Calculated properties

Mo₂AuN(0001) surface (R3̄m, #166)
functional: r²SCAN
work function: 4.76 eV

CoRuAl₂ (Fm3̄m, #225)
functional: r²SCAN
net magnetic moment μ: 0.00 μB per atom

Bi12RuO20 (R3)
functional: r²SCAN
cell volume per atom: 16.4 Å^3/atom

NiIn3V4O16 (C2/m)
functional: r2SCAN+U
cell volume per atom: 12.9 Å^3/atom

Pb₂ZrTiO₆ (lead zirconate titanate 50/50) (P4mm, #99), neutral vacancy on the O sublattice (V_O), O-rich
functional: r²SCAN
defect formation enthalpy ΔHf: 5.35 eV

Cu₈Cd₁₅In₈BPS₃₁ (P1, #1)
functional: r2SCANh
ρ_calc: 4.75 g/cm³
E_hull (compound itself excluded from the hull): 43 meV per atom

Y₆Pt₇Cu(011̄2) surface (R3̄, #148)
functional: r²SCAN
γ_surf: 1.28 J/m2

Li₇Ag₂As₃ (P6₃cm, #185)
functional: r2SCAN+rVV10
modulus of rigidity: 27 GPa
Young's modulus: 68 GPa

Sc₅Ge₃ (P6₃/mcm, #193)
functional: r²SCAN
average vacancy-set energy: 1.89 eV

Cu₂Al₄S₇ (C2, #5), Ni-for-Cu substitution (Ni_Cu)
functional: the study of a defect (r2SCAN, against HSE06's band edges)
E_form (mid-gap Fermi level, growth conditions favoring the defect): 0.35 eV

Ni₄Ge₃As (Pm, #6)
functional: GGA-PBEsol
modulus of rigidity: 58 GPa
Young's modulus: 153 GPa

V₂O₅ (vanadia) (P4/n, #85)
functional: r2SCAN+rVV10
cell volume per atom: 12.1 Å^3/atom
experimental value: V2O5 (Pmmn): volume 12.65 Å³/atom (diffraction)

MgMo₂O₇ (magnesium dimolybdate) (P2₁/c, #14)
functional: r²SCAN
modulus of rigidity: 18 GPa
Young's modulus: 45 GPa

Ac₂ZnO₄ (P4₂/ncm, #138)
functional: r²SCAN
cell volume per atom: 15.0 Å^3/atom

CuAlTe₂ (copper aluminium ditelluride) (Pna2₁, #33)
functional: r²SCAN
net magnetic moment μ: 0.00 μB per atom

Na₃AsO₃S(112̄0) surface (R3c, #161)
functional: band alignment in G0W0 (on r2SCAN's bands)
E_vac − E_VBM (G0W0, lowest-energy surface): 6.82 eV
G0W0 electron affinity: 0.56 eV